1. Ag₃TaSe₂S₂ in Cmm2, #35: r2SCAN+rVV10 energy separation ΔE to the next valence band 0.00 eV
2. Hf₄FeAl in P4/mcc, #124: r2SCAN meta-GGA imaginary part of the interband dielectric function at 0.5 eV 91, imaginary part of the interband dielectric function at 0.75 eV 46, imaginary part of the interband dielectric function at 1 eV 32, imaginary part of the interband dielectric function at 1.25 eV 28, imaginary part of the interband dielectric function at 1.5 eV 23, imaginary part of the interband dielectric function at 2 eV 16
3. Na₃LaY₂Te₆ in C2/m, #12: r2SCAN+rVV10 mean Bader basin volume V_Bader of Na 10.2 Å3, mean Bader basin volume V_Bader of La 23.2 Å3, mean Bader basin volume V_Bader of Y 16.6 Å3, mean Bader basin volume V_Bader of Te 49.8 Å3
4. Cs₂OsBrCl₅ in I4mm, #107: r2SCAN+rVV10 E_form -1.48 eV/atom
5. Rb₂FeSe₂ in Ibam, #72: r2SCAN+rVV10 Vzz(Rb) -2.44 ×10²¹ V/m², asymmetry parameter of the electric field gradient at Rb 0.03, size of the Rb NMR quadrupolar coupling CQ 7.87 MHz, highest zero-field quadrupole resonance frequency of the Rb nuclei 3.94 MHz, Vzz(Fe) -1.16 ×10²¹ V/m², asymmetry parameter of the electric field gradient at Fe 0.20
6. Li₂WCl₆ in R3̄, #148: HSE06 hybrid DFT calculated direct gap Eg^dir 1.44 eV
7. Y₂Ni₄PdAs₃ in P4̄m2, #115: r2SCAN meta-GGA L* 75, CIELAB a* 1, colour coordinate b* 3, C* (CIELAB color) 4
8. LaRh₄In₆ in I4̄2m, #121: r2SCAN meta-GGA spectral width of the indefinite-permittivity range 0.00 eV, interband ε2 averaged over 800–2500 nm 43
9. Sr3Ga2Al4 in C2/m: r2SCAN meta-GGA (remark: metallic, and in good metals electrons carry most of the heat) Pugh ratio (K/G) 1.37, longitudinal elastic wave velocity (vl) 4.94 km s⁻¹, shear wave velocity 3.00 km s⁻¹, vm 3.32 km s⁻¹, Debye temperature 335 K, minimum lattice thermal conductivity κ_min 0.70 W m⁻¹ K⁻¹
10. Tl₂RuBrCl₅ in Fmm2, #42: r2SCAN+rVV10 E_form -1.00 eV/atom
11. Ca3Pd2Zn3 in Cmcm: r2SCAN meta-GGA imaginary part of the interband dielectric function at 0.5 eV 107, imaginary part of the interband dielectric function at 0.75 eV 55, imaginary part of the interband dielectric function at 1 eV 35, imaginary part of the interband dielectric function at 1.25 eV 23, imaginary part of the interband dielectric function at 1.5 eV 17, imaginary part of the interband dielectric function at 2 eV 13
12. Hf₂ZnC in R3̄m, #166: r2SCAN meta-GGA density of electronic states at εF 0.44 per eV per atom
13. YAu₂Sn₂ in P2₁/m, #11: r2SCAN meta-GGA imaginary part of the interband dielectric function at 3 eV 13, imaginary part of the interband dielectric function at 5 eV 6.0
14. Pb₂PoS in R3̄m, #166: r2SCAN+rVV10 DOS effective mass md* of the conduction band 0.29 m0, effective density of states in the conduction band at 300 K 3.9e+18 cm^-3, CB1–CB2 separation 1.07 eV, hole effective mass mp* 0.16 m0, effective hole mass for density of states calculations 0.22 m0, effective density of states in the valence band at 300 K 2.6e+18 cm^-3
15. Co₂NiIrGa₄ in R3̄m, #166: r2SCAN meta-GGA bulk modulus 182 GPa
16. SnVF2 in C2/m: r2SCAN meta-GGA mean atomic spin moment of vanadium including its induced spin density 2.96 Bohr magnetons
17. AgRuF₅ in C2/c, #15: r2SCAN meta-GGA bulk modulus 24 GPa
18. Sr6InAl in I4/mmm: r2SCAN meta-GGA V/N 44.0 A^3/atom
19. α-MnS: r2SCAN meta-GGA G 47.7 GPa, modulus of elasticity 120 GPa, negative ratio of transverse to axial strain 0.26, mass density 4.19 g/cm3, incompressibility K 83.9 GPa, universal anisotropy index (5G_V/GR + KV/KR − 6) 0.00; vs experiment: density = 3990 kg/m³ (298 K), bulk modulus = 81 GPa (alabandite, isothermal, static compression)
20. C₁₉H₁₁Cl₂CuN₃OS₂ in P1̄, #2: r2SCAN+rVV10 net spin moment 0.00 μ_B/atom
21. Nb₂Pd₄Pt in C2/m, #12: r2SCAN meta-GGA elastic stiffness C46 6.7 GPa
22. Fe₂AlB₂ in P4/mbm, #127: r2SCAN meta-GGA net spin moment 0.60 μ_B/atom; vs experiment: FeAl0.5B (alloy, Cmmm): saturation moment per atom = 0.488 μB (5 K, SQUID saturation magnetization)
23. ErCr2Si2 in I4/mmm: r2SCAN meta-GGA 400–700 nm absorption cross section per volume of a sphere in water in the small-particle limit 12 μm²/μm³, 700–1350 nm absorption cross section per volume of a sphere in water in the small-particle limit 4.9 μm²/μm³
24. GaVMoO6 in P42nm: HSE06 hybrid DFT calculated E_gap 1.83 eV